Calculated properties

1. perovskite TlCrO₃: DFT (r2SCAN) largest site-resolved magnetic moment 2.37 Bohr magnetons, magnetic polarization J 0.00 T, energy gain of the FM state over the most stable alternative spin configuration -30 meV per magnetic atom; vs experimental value: ordered moment = 2.46 μB (for Cr, 1.5 K, neutron powder diffraction)
2. La₃MnBi₅ (P6₃/mcm): DFT (r2SCAN) largest site-resolved magnetic moment 4.19 Bohr magnetons, magnetic polarization J 0.16 T, magnitude of the spin polarisation P at the Fermi energy 29 %, energy gain of the FM state over the most stable alternative spin configuration 13 meV per magnetic atom
3. Lu₃Mn₄Ge₄ (Immm): DFT (r2SCAN) largest site-resolved magnetic moment 3.57 Bohr magnetons, magnetic polarization J 0.00 T, magnitude of the spin polarisation P at the Fermi energy 0.00 %, energy gain of the FM state over the most stable alternative spin configuration -148.4 meV per magnetic atom
4. EuGe₃ (P6₃/mmc): DFT (r2SCAN) largest site-resolved magnetic moment 6.78 Bohr magnetons, magnetic polarization J 0.00 T, magnitude of the spin polarisation P at the Fermi energy 0.00 %, energy gain of the FM state over the most stable alternative spin configuration -13 meV per magnetic atom